First-principles data

Ir2Au5 (space group C2/m) | GGA-PBEsol | Debye temperature from elastic wave velocities: 193.8 K
orthorhombic LuScTe2BrCl (space group Pmm2, #25), +3% biaxial strain in the (001) plane | r²SCAN+D3(BJ) (remark: without LO-TO splitting) | highest optical phonon frequency at Γ: 261 cm⁻¹
tetragonal Li2RaSiS4 (space group I-42m, #121) | r²SCAN | volume per atom: 23 Å3/atom
tetragonal Fe2Pt3 (space group I4/mmm, #139) | MACE-MPA-0 (machine-learned potential) | E_form: -0.2 eV per atom
tetragonal CsLi2F3 (space group I4/mmm, #139) | HSE | theoretical energy band gap: 9.3 eV
monoclinic CaZn4O5 (space group C2/m, #12) | GGA-PBEsol | volume per atom: 10 Å3/atom
SbGeSi6 (space group R3) | GGA-PBEsol | bulk resistivity at room temperature: 73 μΩ cm
Mg6GeO8 (space group Fm-3m) | PET-OMAD-S (machine-learned potential) | aggregate compressional wave velocity VP: 8.523 km s⁻¹ | aggregate shear-wave velocity VS: 5.180 km s⁻¹ | Debye temperature from elastic wave velocities: 792.7 K
tetragonal ZrTi3Ta4Si4 (space group I4mm, #107) | r²SCAN-L | electronic density of states near the Fermi level (within about 0.4 eV): 0.553 states/eV per atom | energy of mixing ΔE_mix (reference states: ZrTaSi and TiTaSi, both in space group P4/nmm): 13.69 meV/atom
GaRhF6 (space group R-3) | HSE | theoretical smallest direct gap: 3.958 eV | hole conductivity effective mass (directional harmonic mean): 4.403 m_e | Voigt–Reuss–Hill shear modulus: 42.15 GPa | aggregate Young's modulus Y (VRH): 95.62 GPa | elastic stiffness c11: 87.18 GPa | elastic stiffness c12: -9.01 GPa
Mg2Cd3S5 (space group R3m) | AM05 | volume per atom: 24 Å3/atom
Zr2TiPdSi4 (space group Pm) | r²SCAN | electronic density of states near the Fermi level (within about 0.2 eV): 0.525 states/eV per atom
Zr4SiGe (space group I422) | HSE | volume per atom: 20 Å3/atom
wurtzite BP (space group P6_3mc, #186) | rSCAN | theoretical energy band gap: 1.2 eV [lab value: BP (adamantine, F-43m): band gap = 2.0 eV (300 K)]
grossite (CaAl4O7) | mBEEF | volume per atom: 13 Å3/atom [lab value: volume = 12.42 Å³/atom (295 K, diffraction)]
rhombohedral La2Rh (space group R-3m, #166), -2.4% biaxial strain in the (0001) plane | LDA (remark: doubtful: it relaxed to a cell whose proportions differ from the given one's by over 8%) | volume per atom: 28 Å3/atom
tetragonal CaO2 (space group I4_1/amd, #141) | r²SCAN | volume per atom: 17 Å3/atom
hexagonal ScMg3 (space group P6_3/mmc, #194) | AM05 | volume per atom: 23 Å3/atom
tetragonal LaTi2Si4 (space group I4/mmm, #139) | PET-OMat-S (machine-learned potential) | elastic stiffness c11: 187.8 GPa | elastic stiffness c12: 135.0 GPa | elastic stiffness c13: 52.04 GPa | elastic stiffness c33: 181.2 GPa | elastic stiffness c44: -51.49 GPa
CoNi3 (space group R-3m) | GGA-PBEsol | bulk modulus: 234 GPa
tetragonal Cd4S2SeTe (space group I-4, #82) | LDA | theoretical energy band gap: 0.6 eV
Rh5Cu (space group P4/mmm) | vdW-DF2 | electronic density of states near the Fermi level (within about 0.2 eV): 1.633 states/eV per atom
trigonal Pt3Zn2Sb (space group P-3m1, #164) | LDA | volume per atom: 16 Å3/atom
cubic Ti4PdPt3Ge4 (space group P-43m, #215) | rSCAN | theoretical smallest direct gap: 1.036 eV
monoclinic SrCaNBr (space group P2/m, #10) | GGA-PBEsol | bulk modulus: 54 GPa
orthorhombic Cs2SiAsP (space group Ima2, #46) | GGA-PBEsol | aggregate compressional wave velocity VP: 2.717 km s⁻¹ | aggregate shear-wave velocity VS: 1.441 km s⁻¹ | Debye temperature from elastic wave velocities: 148.9 K
InGaTe (space group P3m1) | LDA (remark: without LO-TO splitting) | highest optical phonon frequency at Γ: 139 cm⁻¹
trigonal CaMg2SbAs (space group P3m1, #156) | r²SCAN | elastic stiffness c33: 84.44 GPa | elastic stiffness c44: 36.45 GPa | Poisson's ratio (Voigt–Reuss–Hill average): 0.218 | aggregate compressional wave velocity VP: 5.054 km s⁻¹ | aggregate shear-wave velocity VS: 3.034 km s⁻¹ | Debye temperature from elastic wave velocities: 337.8 K
tetragonal Sc3FeRh2 (space group P4/mmm, #123) | r²SCAN (remark: doubtful) | Voigt–Reuss–Hill shear modulus: 41.85 GPa | aggregate Young's modulus Y (VRH): 112.0 GPa | elastic stiffness c11: 160.2 GPa | elastic stiffness c12: 122.7 GPa | elastic stiffness c13: 75.96 GPa | elastic stiffness c33: 170.9 GPa
orthorhombic TiMo3 (space group Immm, #71) | HSE | volume per atom: 15 Å3/atom
orthorhombic MgHg2Pb2S5 (space group Imm2, #44) | GW (G0W0@PBEsol) | theoretical energy band gap: 1.3 eV
monoclinic Cs2Zn2AsP (space group C2/m, #12) | rSCAN (remark: doubtful: it includes the strain energy of another functional's geometry) | energy of mixing ΔE_mix (reference states: CsZnP and CsZnAs, both in space group P63/mmc): 1.982 meV/atom